First-principles data

| formula | space group | system | method | remark | result | expt. |
|---|---|---|---|---|---|---|
| HgZnS2 | P3m1 | +0.5% biaxial strain in the (10-10) plane | PBEsol | - | lowest optical phonon frequency at Γ (imaginary shown as negative) 38.67 cm⁻¹ | - |
| MnCoB2 | Pmn21 | - | PBEsol | - | density 7.206 g/cm³; average nearest-neighbor distance 1.959 Å; a-axis length 3.010 Å; b-axis lattice constant 5.220 Å; c lattice constant 3.974 Å; ⟨dNN⟩ (Mn site, 7-fold coordination) 2.148 Å | - |
| AlMn2O6Re | R3 | - | PBE+U | - | largest atomic spin magnetic moment 4.590 Bohr magnetons | - |
| Au2Th | P6/mmm | at 6 GPa | r2SCAN+SOC | - | electronic DOS in a window of about ±0.2 eV centered on the Fermi energy 0.522 states/eV per atom; average electron speed at the Fermi level 5.175 10⁵ m/s | - |
| AsI3 | R-3 | at 1 GPa | LDA | without LO-TO splitting | maximum zone-center phonon frequency (no LO-TO splitting) 211 cm⁻¹ | AsI3 (R-3) at ambient pressure: highest zone-centre phonon = 216 cm⁻¹ (solid-state vibrational spectra) |
| GeMo2Si3Ti2 | Pm | biaxial ε∥ = +0.5%, (001) plane | PBEsol | - | V/N 14.9 Å^3/atom | - |
| AsGaIn3Sb3 | Pmm2 | [100]–[010] shear strain: +1.8% | PBE | - | calculated bandgap energy 0.00 eV | - |
| BrCsIK | P4mm | - | GW (G₀W₀@PBE) | - | calculated bandgap energy 6.16 eV | - |